First-principles data

Fe14CoNi in Cmmm | SevenNet-0 (machine-learned potential) | incompressibility: 183 GPa
GaAl2P2N in P3m1 | MACE-MPA-0 (machine-learned potential) | incompressibility: 101 GPa
TiNbRu2 in P4/mmm | PET-OMat-S (machine-learned potential) | incompressibility: 217 GPa
KTlBr2 in P-3m1 | SevenNet-l3i5 (machine-learned potential) | incompressibility: 15 GPa
cubic BP | SevenNet-0 (machine-learned potential) | incompressibility: 185 GPa [lab value: bulk modulus = 179 GPa (cubic zinc-blende, single crystal, 300 K, single-crystal synchrotron XRD in diamond anvil cell)]
zinc-blende InSb in F-43m | GGA-PBEsol | incompressibility: 43 GPa [lab value: bulk modulus = 47 GPa (zincblende)]
InAlGa2Se6 in Cm | MACE-MPA-0 (machine-learned potential) | incompressibility: 45 GPa
Ni2Cu2In3Sn in Pmm2 | PET-OMat-S (machine-learned potential) | incompressibility: 83 GPa
cubic KTaO3 | PET-OMat-S (machine-learned potential) | incompressibility: 185 GPa [lab value: bulk modulus = 230 GPa]
YInN2 in P4/nmm, in the ScInN2 lattice | PET-OMAD-S (machine-learned potential) | incompressibility: 275 GPa
InGa3Al2N6 in R3 | PET-OMAD-S (machine-learned potential) | incompressibility: 175 GPa
HfSnS4 in Imma | PET-OMAD-S (machine-learned potential) | incompressibility: 43 GPa
SrPbZr2O6 in Pmm2 | MACE-MPA-0 (machine-learned potential) | incompressibility: 127 GPa
CdSe in Fm-3m | DFT-LDA | incompressibility: 80 GPa [lab value: bulk modulus = 74 GPa (6-coordinate, high-pressure phase)]
IrHf2TaO8 in Cmm2 | MACE-MPA-0 (machine-learned potential) | incompressibility: 218 GPa
wurtzite MgTe in P63mc | PET-OMAD-S (machine-learned potential) | incompressibility: 36 GPa
BaCaTi2O6 in P4mm | rigid-ion Morse (force field) (remark: doubtful) | incompressibility: 168 GPa
SrCd4La in F-43m | PET-MAD-S 1.6 (machine-learned potential) | incompressibility: 51 GPa
MnCoPt3Pd3 in P-4m2 | PET-OMat-S (machine-learned potential) | incompressibility: 173 GPa
Sn2Zn2Se3Te in P4/mmm | DFT-LDA | incompressibility: 66 GPa
ScNbO4 in Cmmm | MACE-MPA-0 (machine-learned potential) | incompressibility: 173 GPa
SrEu3O4 in Pm-3m, in the BaEu3O4 lattice | GGA-PBE | incompressibility: 67 GPa
InN in P63/mmc | PET-MAD-S 1.6 (machine-learned potential) | incompressibility: 172 GPa [lab value: InN (wurtzite, P63mc): bulk modulus = 140 GPa (300 K, adiabatic, derived from measured elastic constants)]
YSb in Fm-3m, on the lattice of YAs | PET-OMat-S (machine-learned potential) | incompressibility: 120 GPa [lab value: unstrained YSb (NaCl type, Fm-3m): bulk modulus = 66 GPa]
Al2NP in R3m | MACE-MPA-0 (machine-learned potential) | incompressibility: 113 GPa
YAlN2 in P4/mmm | r2SCAN meta-GGA | incompressibility: 189 GPa
MgZnO2 in R-3m | DFT-LDA | incompressibility: 182 GPa
LuSi2TaO8 in I-4m2 | SevenNet-l3i5 (machine-learned potential) | incompressibility: 220 GPa
hexagonal diamond Sn in P63/mmc | MACE-MPA-0 (machine-learned potential) | incompressibility: 39 GPa [lab value: Sn (I41/amd): bulk modulus = 53 GPa]
Al4TeSeS2 in P3m1, on the lattice of Ga4TeSeS2 | PBE+D3(BJ) | incompressibility: 33 GPa
AlGaP2 in P3m1 | MACE-MPA-0 (machine-learned potential) | incompressibility: 87 GPa
CdHgMn2S4 in P3m1 | PET-OMat-S (machine-learned potential) (remark: not the ground state) | incompressibility: 56 GPa